DFT results

monoclinic Ga<sub>2</sub>ZnLi (#10)
functional: MACE-MPA-0 (machine-learned potential)
remark: without LO-TO splitting
highest-frequency Γ mode without LO–TO splitting: 344 cm⁻¹

cubic BiAuLi<sub>2</sub> (#216)
functional: PBE
cell length a: 6.798 angstrom
mass density: 8.877 g/cc
avg. NN distance r<sub>NN</sub>: 2.944 angstrom
experiment: a = 6.65 Å (diffraction)

rhombohedral Nb<sub>2</sub>LiNaO<sub>6</sub> (#155)
functional: SevenNet-0 (machine-learned potential)
cell volume per atom: 11.8 Å³/atom

hexagonal close-packed Pt
functional: GFN1-xTB (tight binding)
remark: doubtful: it relaxed to a cell whose proportions differ from the given one's by over 8%
lowest zone-center optical phonon frequency (negative if imaginary): 13.70 cm⁻¹

tetragonal PbO (#129), at the lattice parameters of SnO
functional: LDA
remark: without LO-TO splitting
highest-frequency Γ mode without LO–TO splitting: 505 cm⁻¹

trigonal Bi<sub>2</sub>NiRu (#164)
functional: PBEsol
calculated VBM–CBM gap: 0.00 eV

NaNbO3 (R3m), +2.4% biaxial strain in the (11-20) plane
functional: PET-OMat-S (machine-learned potential)
energy relative to the unstrained structure: 8.744 meV/atom
half-trace of the in-plane stress tensor (compression negative): 4.251 GPa

In6N5P (P3m1)
functional: PBEsol
DOS within ~0.4 eV of E<sub>F</sub>: 0.069 states/eV per atom

In2O3 (Pbca), +0.75% shear strain between [100] and [001]
functional: PBEsol
remark: doubtful
orientationally averaged effective hole mass (harmonic average): 2.463 m0

orthorhombic AlBAs<sub>2</sub> (#35)
functional: r2SCAN+rVV10
DOS within ~0.2 eV of E<sub>F</sub>: 0.059 states/eV per atom

trigonal SnSi<sub>7</sub>C<sub>8</sub> (#156), +3% axial strain along [11-20] at fixed cross-section
functional: HSE06@PBE
calculated VBM–CBM gap: 1.35 eV

Ti4CoBi2 (I4/mcm)
functional: PBE
cell length a: 10.60 angstrom
lattice constant c: 4.868 angstrom
experiment: a = 10.506 Å (X-ray diffraction)

trigonal Al<sub>2</sub>Ga<sub>4</sub>N<sub>3</sub>As<sub>3</sub> (#156)
functional: PET-MAD-S 1.6 (machine-learned potential)
Hill-averaged shear modulus G<sub>H</sub>: 54.59 GPa
E<sub>VRH</sub>: 139.3 GPa
second-order elastic constant C<sub>11</sub>: 169.0 GPa
second-order elastic constant C<sub>12</sub>: 54.18 GPa
second-order elastic constant C<sub>13</sub>: 73.36 GPa
second-order elastic constant C<sub>33</sub>: 201.6 GPa

trigonal ScAl<sub>2</sub>N<sub>3</sub> (#156)
functional: PBEsol
remark: without LO-TO splitting
highest-frequency Γ mode without LO–TO splitting: 802 cm⁻¹

monoclinic In<sub>4</sub>NPAs<sub>2</sub> (#6), +2.4% strain applied along the [010] axis
functional: GFN1-xTB (tight binding)
cell volume per atom: 24.5 Å³/atom

tetragonal La<sub>2</sub>AsF<sub>2</sub>Cl (#99)
functional: r2SCAN
second-order elastic constant C<sub>33</sub>: 109.1 GPa
second-order elastic constant C<sub>44</sub>: 31.14 GPa

half-Heusler HfPtGe (F-43m)
functional: PET-MAD-S 1.6 (machine-learned potential)
enthalpy of formation: -1.06 eV atom⁻¹

tetragonal TaTiPb<sub>2</sub>O<sub>6</sub> (#123)
functional: PBEsol
enthalpy of formation: -2.31 eV atom⁻¹

Hf2V2GeSi (P4mm)
functional: PBEsol
cell volume per atom: 15.8 Å³/atom

monoclinic Al<sub>3</sub>GaP<sub>4</sub> (#9)
functional: r2SCAN
mass density: 2.789 g/cc
avg. NN distance r<sub>NN</sub>: 2.367 angstrom
cell length a: 13.39 angstrom
unit-cell parameter b: 7.732 angstrom
lattice constant c: 6.697 angstrom
cell angle beta (conventional cell): 109.5 degrees

rhombohedral AlCu<sub>2</sub>Ni (#166), +2.25% strain applied along the [0001] axis
functional: MACE-MPA-0 (machine-learned potential)
cell volume per atom: 12.6 Å³/atom

1T-WS<sub>2</sub>
functional: PET-MAD-S 1.6 (machine-learned potential)
remark: doubtful: it includes the strain energy of another functional's geometry
relative energy vs. the R-3m polymorph: -9.32 meV/atom

trigonal Sn<sub>2</sub>Ge<sub>5</sub>Si (#156), +2.25% strain applied along the [0001] axis
functional: GFN1-xTB (tight binding)
cell volume per atom: 26.2 Å³/atom

trigonal AlGaB<sub>2</sub>N<sub>4</sub> (#156), at 2 GPa
functional: revPBE+D3(BJ)
DOS within ~0.2 eV of E<sub>F</sub>: 0.358 states/eV per atom

monoclinic MoS<sub>2</sub> (#11)
functional: LAK
DOS within ~0.4 eV of E<sub>F</sub>: 0.279 states/eV per atom

trigonal GeSi<sub>3</sub>C<sub>4</sub> (#156), (0001) in-plane biaxial strain of +1.5%, no out-of-plane cell relaxation
functional: PBEsol
lowest zone-center optical phonon frequency (negative if imaginary): 146.1 cm⁻¹
average high-frequency dielectric constant: 7.499

InAl3N4 (P3m1), -0.5% biaxial strain in the (0001) plane
functional: PBE
calculated direct gap E<sub>g</sub>,dir: 1.379 eV

orthorhombic ZrMo<sub>3</sub>N<sub>2</sub> (#38), at 15 GPa
functional: LDA
cell volume per atom: 12.2 Å³/atom

monoclinic V<sub>2</sub>MnRbO<sub>7</sub> (#13)
functional: PBE+U
largest local magnetic moment (spin contribution): 3.880 μB

tetragonal NbVO<sub>4</sub> (#113)
functional: PBEsol
calculated VBM–CBM gap: 0.00 eV

hexagonal MoWN<sub>2</sub>Br<sub>2</sub> (#187)
functional: rev-vdW-DF2
mass density: 8.672 g/cc
avg. NN distance r<sub>NN</sub>: 2.359 angstrom
cell length a: 3.059 angstrom
lattice constant c: 11.05 angstrom
average distance from the N site to its 3 nearest neighbors: 2.097 angstrom

In2AlP2Sb (Imm2), +0.75% biaxial strain in the (100) plane
functional: PBE
remark: doubtful: the gap is so narrow that the bands may be crossed or inverted
calculated direct gap E<sub>g</sub>,dir: 0.041 eV